DFT results

Mg5Cd2O7 (space group C2/m, no. 12) by SevenNet-0 (machine-learned potential) => GH 65.74 GPa, VRH Young's modulus 171.0 GPa, νH 0.301, longitudinal sound velocity vl (polycrystalline) 6.801 km/s, polycrystalline transverse sound velocity 3.631 km/s, Debye temperature (elastic) 544.6 K
HfMo2N3 (space group Cm, no. 8) by PBE => near-Fermi-level density of states (DOS, window half-width ≈ 0.4 eV) 0.303 states/eV per atom, E − E(C2/m order, 33% unlike pairs) -31.67 meV per atom
MgAuP (space group Pnma) by MACE-MPA-0 (machine-learned potential) => ΔEf -0.30 eV per atom
ScZnInO4 (space group R3m) by MACE-MPA-0 (machine-learned potential) => bulk elastic modulus 135 GPa
Cs3BiSbBr9 (space group P3m1, no. 156), +2.25% shear strain between [11-20] and [1-100] by HSE06@PBE => computed band gap Eg 2.75 eV
FeCoNi (space group Imm2), +1% uniaxial strain along [010] by PBEsol => magnetic moment 1.59 Bohr magnetons per atom; vs measured: unstrained Fe0.333Co0.333Ni0.333 (alloy, Fm-3m): saturation moment per atom = 1.702 μB (5 K, SQUID magnetometry)
NaBiS2 (space group R-3m, no. 166), +2.25% biaxial strain in the (0001) plane by MACE-MPA-0 (machine-learned potential) => E_strain 6.773 meV per atom, mean in-plane stress (negative in compression) 1.912 GPa
LiAgCl2 (space group Pmn2_1, no. 31) by PBE => effective mass of electrons 0.44 m₀
InGaS2 (space group R3m) by PBE+D3 => ΔEf -0.63 eV per atom
Sn2BiTaO6 (space group R-3, no. 148), on the lattice of Pb2BiTaO6 by vdW-DF-cx => effective mass of electrons 1.28 m₀
Mg2CuO3 (space group P-3m1) by MACE-MPA-0 (machine-learned potential) => elastic constant C11 -125.6 GPa, elastic constant C12 516.6 GPa, elastic constant C13 93.37 GPa, elastic constant C33 289.4 GPa, elastic constant C44 -1284 GPa
Cr2Te3 (space group P-31c, no. 163) by PBEsol => atomic volume 23.7 Å3/atom; vs measured: volume = 24.27 Å³/atom (diffraction)
WIr3O8 (space group C2/m, no. 12) by PBEsol => ΔEf -1.16 eV per atom
Ga6N5As (space group R32, no. 155) by r²SCAN+rVV10 => computed band gap Eg 0.41 eV
ZrMoPBr (space group Pmm2, no. 25) by PBE+D3(BJ) => calculated density 6.704 g/cc, ⟨dNN⟩ 2.568 Å, a-axis lattice constant 3.274 Å, unit cell dimension b 3.477 Å, length of lattice vector c 6.485 Å, average Br-site bond length (4 nearest neighbors) 2.820 Å
rutile SnO2 (space group P42/mnm), started as Imma by PBEsol => atomic volume 12.2 Å3/atom; vs measured: volume = 11.92 Å³/atom (diffraction)
ordered Ga0.5Al0.5Sb (space group P-4m2, no. 115) by HSE06@PBE => computed minimum direct band gap 0.928 eV
ZrNb2N3 (space group Immm, no. 71), -1% biaxial strain in the (001) plane by PET-MAD-S 1.6 (machine-learned potential) => E_strain 2.752 meV per atom, mean in-plane stress (negative in compression) -3.975 GPa
KCa4AsO3 (space group P-6m2, no. 187) by HSE06@PBE => computed band gap Eg 1.99 eV
Y2BiO2 (space group I4/mmm), +0.75% biaxial strain in the (001) plane by PBEsol => lowest zone-centre optic mode frequency (negative when imaginary) 60.07 cm^-1
Co3Pt2Si10 (space group C2/m, no. 12) by MACE-MPA-0 (machine-learned potential) (remark: without LO-TO splitting) => ω_max(Γ) 374 cm^-1
ordered Ba0.5Sr0.5HfO3 (space group Fm-3m, no. 225) by PBE0@PBE => computed minimum direct band gap 6.173 eV
zinc-blende CdSe (space group F-43m) by LDA => calculated density 5.837 g/cc, ⟨dNN⟩ 2.605 Å, a-axis lattice constant 6.016 Å, average Cd-site bond length (4 nearest neighbors) 2.605 Å; vs measured: density = 5.66 g/cm³ (zinc blende), a = 6.05 Å (β (cubic))
W2MoGe3Si3 (space group I4mm), +2% biaxial strain in the (001) plane by PBEsol (remark: doubtful: the average over energy may be far from the value at the Fermi level itself, and can even change the other way) => near-Fermi-level density of states (DOS, window half-width ≈ 0.2 eV) 0.155 states/eV per atom